DFT results

monoclinic ZrNb5Ru6 (P2/m, monoclinic) / r²SCAN / net spin moment 0.00 μB/atom
triclinic BaCr2AsO10 (P-1, triclinic) / r²SCAN / net spin moment 0.00 μB/atom
tetragonal ZrTi2Ga (P4/mmm, tetragonal) / r²SCAN / net spin moment 0.00 μB/atom
orthorhombic CsScAmSe5 (Cmcm, orthorhombic) / r2SCAN+rVV10 / net spin moment 0.00 μB/atom
NiMn(PO4)2 (P21/m) / r2SCAN+U / net spin moment 0.00 μB/atom
NiMnI6 (C2/m) / r2SCAN+U+rVV10 / net spin moment 0.30 μB/atom
KNpCl5 (C2/c) / r2SCAN+U / net spin moment 0.00 μB/atom
tetragonal LaYGa (P4/nmm, tetragonal) / r²SCAN / net spin moment 0.36 μB/atom
orthorhombic La6AuGe2 (Immm, orthorhombic) / r²SCAN / net spin moment 0.03 μB/atom
triclinic AgCuF3 (P-1, triclinic) / r²SCAN / net spin moment 0.00 μB/atom
orthorhombic CuSnVS4 (Imma, orthorhombic) / r²SCAN / net spin moment 0.00 μB/atom
Cs3RbAg2F9 (P-3m1) / r²SCAN / net spin moment 0.00 μB/atom
tetragonal Ca5MgZn (P4/mmm, tetragonal) / r²SCAN / net spin moment 0.14 μB/atom
tetragonal MnPt7Si2 (I4/mmm, tetragonal) / r²SCAN / net spin moment 0.00 μB/atom
monoclinic NiPt (Pm, monoclinic) / r²SCAN / net spin moment 0.62 μB/atom [observed: Ni0.5Pt0.5 (alloy, Fm-3m): saturation moment per atom 0.22 μB (average moment per atom)]
PdRuF6 (P-31c) / r²SCAN / net spin moment 0.00 μB/atom